Simulation summary

Q: What does N12 give for hexagonal LaPd3Ni2 in P6/mmm?
A: The average volume per atom is 17 Å³/atom.

Q: What does LDA give for NaZnSb in P4/nmm (+3% biaxial strain in the (001) plane)?
A: The average volume per atom is 23 Å³/atom.
In the lab, unstrained NaZnSb (P4/nmm) shows a volume of 24.61 Å³/atom (diffraction).

Q: What does PBEsol give for tetragonal SrMgCoGa2 in P4/mmm (no spin)?
A: The average volume per atom is 20 Å³/atom.

Q: What does PBEsol give for tetragonal Sn2GeSiO8 in I-4?
A: The average volume per atom is 10 Å³/atom.

Q: What does HSE06 give for monoclinic Ag3CrH6 in C2/m?
A: The average volume per atom is 10 Å³/atom.

Task: estimate the HSE06 result for monoclinic K2In2S3Te in C2 (+2% biaxial strain in the (010) plane).
Answer: average volume per atom 33 Å³/atom

Q: What does r2SCAN give for tetragonal LaTa2Sn2 in I4/mmm?
A: The average volume per atom is 24 Å³/atom.

Task: estimate the PBEsol result for tetragonal Fe3Pt2Pd3 in P-4m2 (+1.5% biaxial strain in the (001) plane).
Answer: average volume per atom 14 Å³/atom